Simulation summary

formula; space group; case; functional; remark; result; experiment
Ni2PdIn3; Cmmm, orthorhombic; -; CHGNet 0.3.0 (machine-learned potential); -; mean atomic volume 19 Å3/atom; -
Sn2Si3Ge5; I-4m2, tetragonal; -; PET-MAD-S 1.6 (machine-learned potential); -; incompressibility 65 GPa; -
SnWO5; I4mm, tetragonal; fixed TiWO5 cell; r2SCAN meta-GGA; doubtful; hole effective mass (harmonic mean over directions) 1.401 mₑ; -
WMoSeS2Te; -; sheet, +0.8% uniaxial strain along a shortest lattice vector; rSCAN; doubtful; IP 6.2 eV; -
rock-salt tantalum carbide; -; -; r2SCAN+rVV10; -; mean atomic volume 11 Å3/atom; volume 11.04 Å³/atom (diffraction)
Sr2CaHf3O9; P4/mmm, tetragonal; pressure: 4.5 GPa; r2SCAN meta-GGA; doubtful; hole effective mass (harmonic mean over directions) 1.247 mₑ; -
Na9Ga4; Cmcm; -; DFT (PBEsol); -; mean atomic volume 26 Å3/atom; -
cuprous chromite; C2/m, monoclinic; pressure: 10 GPa; RPBE; -; maximum site-projected spin moment 2.578 Bohr magnetons; CuCrO2 (R-3m) at ambient pressure: ordered moment 2.8 μB (single crystal, for Cr, 5 K, neutron diffraction)
cubic perovskite RbZnF3; Pm-3m; -; DFT (PBE); -; calculated smallest valence-to-conduction band gap at the same k-point 4.863 eV; -
TiMo2S3Se3; P3m1; -; LAK; doubtful: it includes the strain energy of another functional's geometry; formation energy -0.9 eV/atom; -
B2 MgAu; Pm-3m; at 8 GPa; DFT (PBE); -; "N(E) within ~0.2 eV of EF 0.262 states/eV per atom; average Fermi velocity 13.13 10⁵ m/s"; -
gamma-TiH; P42/mmc; -; TPSS; -; calculated bandgap energy 0.0 eV; -
Pd4GeTi; P-6m2; -; DFT (PBEsol); -; "crystal density 10.24 g/cm3; mean nearest-neighbor separation 2.558 Å; lattice constant a 4.343 Å; c-axis lattice parameter 5.425 Å; ⟨dNN⟩ (Ti site, 11-fold coordination) 2.725 Å"; -
MgGaAlO4; Imma, orthorhombic; biaxially strained by -2% in the (001) plane; PET-OMAD-S (machine-learned potential); -; mean atomic volume 10 Å3/atom; -
Sn2ZrTiO4S2; I4mm, tetragonal; -; DFT-LDA; doubtful; electron band mass 1.08 mₑ; -
NaLi2CuMoSe4; P-42m, tetragonal; -; PET-OMat-S (machine-learned potential); not the ground state; formation energy -0.7 eV/atom; -